DFT results

## YScIn (P63/mmc)
r²SCAN+rVV10 results
volume: 25.6 Å³ per atom

## TaAl3 (C2/m)
DFT-r2SCAN results
volume: 16.8 Å³ per atom
experimental value: TaAl3 (I4/mmm): volume = 15.75 Å³/atom (293 K, diffraction)